First-principles data

| Formula | Symmetry | experiment | Functional | Remark | Result |
|---|---|---|---|---|---|
| Fe2CoAl2 | I4/mmm | - | DFT (r2SCAN) | - | max. atomic moment 2.58 μ_B; saturation magnetic polarisation Js 0.84 T; absolute value of the spin polarization at EF 52 %; energy change from FM to the most stable non-FM ordering 111 meV per magnetic atom |
| D03 Fe3Co | - | Fe3Co (phase not stated): saturation magnetisation 2.504 T (298 K) | DFT (PBE) | - | max. atomic moment 2.65 μ_B; saturation magnetic polarisation Js 2.35 T; absolute value of the spin polarization at EF 18 %; energy change from FM to the most stable non-FM ordering 193 meV per magnetic atom |
| Ca2LuRuO6 | Pna21 | - | DFT (r2SCAN) | - | max. atomic moment 1.49 μ_B; saturation magnetic polarisation Js 0.00 T; energy change from FM to the most stable non-FM ordering -54 meV per magnetic atom |
| MnS (manganese sulfide) | Pbcm | MnS (α, Fm-3m): ordered moment 5 μB (for Mn, low temperature, neutron diffraction) | DFT (r2SCAN) | - | max. atomic moment 4.07 μ_B; saturation magnetic polarisation Js 0.00 T; energy change from FM to the most stable non-FM ordering -147 meV per magnetic atom |
| B2 GdCu | - | - | DFT (PBE) | - | max. atomic moment 7.03 μ_B; saturation magnetic polarisation Js 0.00 T; absolute value of the spin polarization at EF 0.0 %; energy change from FM to the most stable non-FM ordering -24 meV per magnetic atom |
| BaMgMn4As4 | I4mm | - | DFT (r2SCAN) | - | max. atomic moment 3.83 μ_B; saturation magnetic polarisation Js 0.00 T; absolute value of the spin polarization at EF 0.0 %; energy change from FM to the most stable non-FM ordering -385 meV per magnetic atom |
| hexagonal MnNiGe | P63/mmc | - | DFT (r2SCAN) | - | max. atomic moment 3.73 μ_B; saturation magnetic polarisation Js 0.00 T; absolute value of the spin polarization at EF 0.0 %; energy change from FM to the most stable non-FM ordering -17.5 meV per magnetic atom |
| Ce2Al9C8 | R3m | - | DFT (r2SCAN) | - | max. atomic moment 0.67 μ_B; saturation magnetic polarisation Js 0.05 T; absolute value of the spin polarization at EF 48 %; energy change from FM to the most stable non-FM ordering -10 meV per magnetic atom |
| RbFe(OH)F3 | Pnma | - | DFT (r2SCAN) | - | max. atomic moment 3.91 μ_B; saturation magnetic polarisation Js 0.00 T; energy change from FM to the most stable non-FM ordering -149.8 meV per magnetic atom |
| FeSb2Se4 | C2/m | - | r²SCAN+rVV10 | - | max. atomic moment 3.39 μ_B; saturation magnetic polarisation Js 0.00 T; energy change from FM to the most stable non-FM ordering -31 meV per magnetic atom |
| CsFeGeO4 | C2 | - | DFT (r2SCAN) | - | max. atomic moment 3.58 μ_B; saturation magnetic polarisation Js 0.00 T; energy change from FM to the most stable non-FM ordering -177 meV per magnetic atom |
| Na2Mn5Ge2O10 | C2 | - | r²SCAN+U | - | max. atomic moment 4.01 μ_B; saturation magnetic polarisation Js 0.22 T; energy change from FM to the most stable non-FM ordering -119 meV per magnetic atom |
| ScCr2 | I4122 | - | DFT (r2SCAN) | - | max. atomic moment 3.13 μ_B; saturation magnetic polarisation Js 0.00 T; absolute value of the spin polarization at EF 0.0 %; energy change from FM to the most stable non-FM ordering -370 meV per magnetic atom |
| LiMn5Ge2 | R3m | - | DFT (PBE) | - | max. atomic moment 2.91 μ_B; saturation magnetic polarisation Js 0.24 T; absolute value of the spin polarization at EF 100 % |
| Mn2NiBe | P4mm | - | r²SCAN+rVV10 | - | max. atomic moment 3.53 μ_B; saturation magnetic polarisation Js 0.00 T; absolute value of the spin polarization at EF 2 %; energy change from FM to the most stable non-FM ordering -198.8 meV per magnetic atom |
| ThCoB4 | I4/mmm | - | DFT (r2SCAN) | the magnetic order is undecided | max. atomic moment 0.82 μ_B; saturation magnetic polarisation Js 0.12 T; absolute value of the spin polarization at EF 33 %; energy change from FM to the most stable non-FM ordering 2 meV per magnetic atom |
| LiCrO2 | Cmc21 | LiCrO2 (R-3m): ordered moment 2.68 μB (for Cr, neutron diffraction) | r²SCAN+U | - | max. atomic moment 2.40 μ_B; saturation magnetic polarisation Js 0.00 T; energy change from FM to the most stable non-FM ordering -56 meV per magnetic atom |
| KNaNi2F6 | Fm-3m | - | DFT (PBE) | - | max. atomic moment 1.55 μ_B; saturation magnetic polarisation Js 0.00 T; energy change from FM to the most stable non-FM ordering -199 meV per magnetic atom |
| K2NiO3 | Cmcm | - | r²SCAN+U | - | max. atomic moment 1.86 μ_B; saturation magnetic polarisation Js 0.00 T; energy change from FM to the most stable non-FM ordering -184 meV per magnetic atom |
| Ti3Fe2NiGe3 | Amm2 | - | DFT (r2SCAN) | - | max. atomic moment 2.34 μ_B; saturation magnetic polarisation Js 0.00 T; absolute value of the spin polarization at EF 0.0 %; energy change from FM to the most stable non-FM ordering -6 meV per magnetic atom |
| Sc2Fe3Co | R-3m | - | DFT (r2SCAN) | - | max. atomic moment 2.62 μ_B; saturation magnetic polarisation Js 0.91 T; absolute value of the spin polarization at EF 19 %; energy change from FM to the most stable non-FM ordering 135 meV per magnetic atom |
| trirutile LiMgFeF6 | P42nm | - | DFT (PBE) | - | max. atomic moment 3.94 μ_B; saturation magnetic polarisation Js 0.00 T; energy change from FM to the most stable non-FM ordering -1 meV per magnetic atom |
| Cs3Li2Mn3Se6 | F222 | - | DFT (r2SCAN) | the magnetic order is undecided | max. atomic moment 4.20 μ_B; saturation magnetic polarisation Js 0.41 T; absolute value of the spin polarization at EF 100 %; energy change from FM to the most stable non-FM ordering 1.1 meV per magnetic atom |
| MnFe4CoSi4 | Cm | - | DFT (PBE) | - | max. atomic moment 2.66 μ_B; saturation magnetic polarisation Js 0.44 T; absolute value of the spin polarization at EF 87 %; energy change from FM to the most stable non-FM ordering 1153 meV per magnetic atom |